formula & symmetry & system & method & remark & result & measured \\
\hline
ordered Hf$_{0.5}$Zr$_{0.5}$O$_{2}$ & Pc & lithium interstitial defect, an ordered alloy, in the lowest form on its migration path & PBEsol & a rival form or path lies close; not checked against measurements & lowest principal value of the elastic dipole (positive if it expands the crystal) (charge +1, Fermi level at the valence band top) 3.0 eV; middle principal value of the elastic dipole (positive if it expands the crystal) (charge +1, Fermi level at the valence band top) 4.2 eV; highest principal value of the elastic dipole (positive if it expands the crystal) (charge +1, Fermi level at the valence band top) 10.7 eV & - \\
gas-phase reaction MoOCl4 + Si(OOH)(OSiH3)3 → Mo(OOSi(OSiH3)3)(OH)Cl4 & - & second reactant: a molecular model of a hydroperoxide; surface modeled: silica & ωB97X-D3(BJ) & - & H-O distance (broken bond, in the product) 2.21 Å; H-O Mayer bond order (broken bond, in the product) 0.00; Mo-O distance (new bond in the product) 1.95 Å; Mo-O Mayer bond order (new bond in the product) 0.83; H-O distance (new bond in the product) 0.99 Å; H-O Mayer bond order (new bond in the product) 0.87 & - \\
CaRh$_{2}$B$_{2}$ & Fddd & axes a < b < c & r²SCAN & - & lattice constant a 5.934 Å; lattice constant b 9.219 Å; lattice constant c 10.501 Å & a = 5.832, b = 9.24, c = 10.606 Å (diffraction, on the paper's own axes) \\
α-quartz SiO2 & P3221 & interstitial Si, charge +1, spin 1/2, about C1 symmetry, nucleus: O with 2 Si at 1.61 to 1.63 Å, part of the defect, 5.36 Å from the atom with the most spin & HSE06 & the state is in doubt & principal ¹⁷O hyperfine value (smallest in size) -0.01 MHz; principal ¹⁷O hyperfine value (middle in size) -0.08 MHz; principal ¹⁷O hyperfine value (largest in size) -0.37 MHz; core-polarization part of the isotropic ¹⁷O hyperfine coupling 0.06 MHz & - \\
silicon-doped HfO$_{2}$, monoclinic P21/c polymorph, 6.25% cation-site doping & - & clamped to the polar phase's (111) plane at -2% biaxial strain, in its own lowest orientation, one quasi-random Hf30Si2O64 cell & LDA & not checked against measurements; the monoclinic phase is strongly distorted & energy relative to the polar Pca21 film -21.7 meV per formula unit & - \\
lutetium-doped R3m InGaZnO$_{4}$ with a dopant concentration of 1.4×10²¹ cm⁻³ (11.1% of the indium sites) & - & crystal with Ga and Zn in separate layers, periodic array of neutral dopants, at the undoped r2SCAN lattice, no spin-orbit coupling & HSE06 on r2SCAN geometries & not checked against measurements & dopant scattering potential for electrons (rms matrix element times cell volume, between states 0.73 Å⁻¹ apart and 1.51 eV from the band edge) 31 eV Å³ & - \\
pair of neutral Cl and Pb atoms in vacuum & - & lowest electronic state found, relative to the separate atoms & scalar-relativistic Hartree-Fock & not checked against measurements; lacks spin-orbit coupling, which matters here & interaction energy (1 Å apart) 170.6 eV; interaction energy (1.1 Å apart) 114.0 eV; interaction energy (1.2 Å apart) 77.22 eV; interaction energy (1.3 Å apart) 52.25 eV; interaction energy (1.4 Å apart) 34.94 eV; interaction energy (1.5 Å apart) 22.84 eV & - \\
fluorosilicate glass (SiOF) with 7% F (modelled as Si36F8O68) & - & reaction Si-O + H2 → Si-H + H-O of one molecule with one Si-O bond, at one 1.62 Å bond picked as typical, with the attacked Si bonded to 4 O, and the leaving O to 2 Si at an angle of 142° to the bond, with the molecule beside it, before it reacts & r2SCAN+rVV10 & the glass is a bond-switching model & distance from the attacked Si to the leaving O 1.62 Å; distance from the attacked Si to the molecule's attacking H 5.98 Å; distance from the molecule's attacking H to the transferred H 0.75 Å; distance from the leaving O to the transferred H 6.48 Å & - \\
HfO$_{2}$ & P4$_{2}$/nmc & lithium interstitial defect & HSE06 & - & distance from the Li atom to its nearest neighbour, O (charge +1) 1.93 Å & - \\
Al3Ti & I4/mmm & randomly placed Al atoms on Ti sites, D022 structure, 12.0 per 100 lattice sites, or 48% of the Ti sites, atoms at rest, averaged over directions & r2SCAN + Kubo-Greenwood on PBEsol geometries & not checked against measurements; a cell changed shape, which a film might not allow & residual resistivity 80.1 μΩ cm; residual resistivity per defect concentration 6.7 μΩ cm per % of sites & - \\
amorphous In-Ga-O with In:Ga = 2:1 & - & O atom (bonded to 2 In and 1 Ga at 1.88 to 2.14 Å), defect-free, quenched sample 1 & HSE06 on r2SCAN geometries & such values missed their lab check; a learned potential made the glass & quadrupole coupling C_Q of ¹⁷O 5.78 MHz & - \\
Co(0001), with a full layer of H in fcc hollows & - & (dimethylamino)trimethylsilane adsorbed, 0.84 nm² cell, gas at 10 Pa & transition-state theory on optB88-vdW//r2SCAN+rVV10 & not checked against measurements; another reaction may be faster & log10 of the equilibrium fractional coverage by the intact molecule, ignoring reactions (250 °C) -6.0 & - \\
gaseous Cu(Me-amd) & - & Me-amd: N,N'-dimethylacetamidinato & ωB97M-V//PBE0-D3(BJ) & - & ground-state spin multiplicity 1 & - \\
an extra Ga atom in amorphous sp²-bonded BN & - & mean over cells' lowest sites & DD-PBE0 on r2SCAN geometries & not checked against measurements; the glass is a bond-switching model; charge or spin leaves the guest in some cells; an electronic state is unsure; this method may prefer other sites; a charge between them is left out, as it didn't stay on the guest & transition level above valence band (+3/+1) 0.13 eV & - \\
[CrCl$_{4}$(OH)(H$_{2}$O)]2- (solvent: water) & - & octahedral, quartet & ωB97M-V/SMD//B3LYP-D4 with 12 explicit outer waters & - & total intrinsic atomic orbital charge on the outer waters -0.35 e & - \\
single Zn atom on suspended h-BN monolayer with a tetravacancy centred on one N whose 6 edge atoms are each terminated by one H & - & where it lands & r2SCAN+rVV10 & - & Bader charge of Zn 0.04 e; Hirshfeld moment of Zn 0.00 μB; net spin moment 0 μB; shortest Zn-B distance 3.30 Å & - \\